First-principles data

With r²SCANh, we obtain for Fe₄Sb₂O₉ [Pbam] a calculated lowest direct bandgap of 2.88 eV, a calculated band gap with SOC of 2.88 eV, a density ρ of 5.10 g/cm³ and an energy relative to competing phases of 11 meV/atom. Calculations on LuAlO₃ (LuAP) [Pnma] with HSE06 yield a calculated lowest direct bandgap of 7.74 eV, a density ρ of 8.36 g/cm³ and an energy relative to competing phases of 15 meV/atom. In the lab, LuAlO3 (Pnma) shows a density of 8.3 g/cm³ (perovskite, single crystal, Ce-activated). Calculations on PbHfS3 [Pnma] with HSEsol yield a calculated lowest direct bandgap of 1.79 eV, a density ρ of 7.15 g/cm³ and an energy relative to competing phases of 47 meV/atom. Measurements on PbHfS3 (Pnma) find a density of 6.84 g/cm³ (orthorhombic, X-ray density). With HSE06, we obtain for Li2CaSiO4 [I-42m] a calculated lowest direct bandgap of 7.73 eV. With r²SCAN+rVV10, we obtain for rocksalt strontium sulfide [Fm3̄m] a calculated lowest direct bandgap of 3.33 eV. Experiment gives it a smallest direct gap of 4.83 eV (NaCl type, single crystal, 2 K, direct gap at X point). Calculations on LiKSi₁₀O₂₁ [P2/c] with r2SCAN yield a calculated lowest direct bandgap of 5.42 eV. With HSE06, we obtain for Ti6Sn4W3MoO32 [P1] a calculated lowest direct bandgap of 3.63 eV and a calculated band gap with SOC of 3.56 eV. Calculations on Al₃Li₄Sb₂Te₂I₃ [I4̄m2] with HSE06 yield a calculated lowest direct bandgap of 2.15 eV. Calculations on Sc₇As₃S₆ [P3̄1m] with r2SCAN yield a calculated lowest direct bandgap of 1.25 eV. Calculations on Sr5Bi2Te2 [Cmce] with HSE06 yield a calculated lowest direct bandgap of 1.36 eV and a calculated band gap with SOC of 1.06 eV. Calculations on Al₄ScN₅ [R3m] with HSE06 yield a calculated lowest direct bandgap of 4.74 eV. In the lab, Al0.8Sc0.2N (alloy, P63mc) shows a band gap of 5.0 eV (film, absorption edge from spectroscopic ellipsometry). With HSE06, we obtain for BaHSi₂B₂O₈F [P1] a calculated lowest direct bandgap of 6.08 eV. With HSE06, we obtain for HgBe3I6 [R-3] a calculated lowest direct bandgap of 3.63 eV. With HSE06, we obtain for Li₂MoO₄ (lithium molybdate) [I4̄2d] a calculated lowest direct bandgap of 5.70 eV. With HSE06, we obtain for NbXeF₇ [P2₁/c] a calculated lowest direct bandgap of 5.24 eV. With HSE06, we obtain for SnCs₂F₄ [Fmm2] a calculated lowest direct bandgap of 4.56 eV and a calculated band gap with SOC of 4.44 eV. With HSE06, we obtain for IrSbS [Pca2₁] a calculated lowest direct bandgap of 2.32 eV and a calculated band gap with SOC of 1.76 eV. Calculations on Bi2SF4 [Cmc21] with HSE06 yield a calculated lowest direct bandgap of 2.95 eV and a calculated band gap with SOC of 2.26 eV. Calculations on SrBa₂O₃ [Immm] with HSE06 yield a calculated lowest direct bandgap of 3.54 eV. With HSE06, we obtain for TaO₄B [Imma] a calculated lowest direct bandgap of 4.81 eV. With HSE06, we obtain for Cu₃AsS₄ [P4̄3m] (spin polarisation off) a calculated lowest direct bandgap of 1.57 eV and a density ρ of 3.33 g/cm³. Measurements on Cu3AsS4 (Pmn21) find a smallest direct gap of 1.44 eV (optical and photocurrent spectra). Measurements on Cu3AsS4 (enargite, Pmn21) find a density of 4.5 g/cm³ (specific gravity). Calculations on Zr₁₇Li₂₈N₃₂ [Cm] with HSE06 yield a calculated lowest direct bandgap of 2.24 eV and a calculated band gap with SOC of 2.22 eV. With HSE06+D3, we obtain for 2H-tin disulfide [P3̄m1] a calculated lowest direct bandgap of 2.84 eV, a calculated band gap with SOC of 2.19 eV, a density ρ of 4.65 g/cm³ and an energy relative to competing phases of -81 meV/atom. When it is measured, the smallest direct gap is 2.88 eV (optical measurement), the band gap is 2.21 eV (CdI2 type, indirect, optical absorption) and the density is 4.5 g/cm³ (berndtite, synthetic). With HSE06, we obtain for InCd₃MgLiO₆ [Fdd2] a calculated lowest direct bandgap of 2.29 eV and a calculated band gap with SOC of 1.82 eV.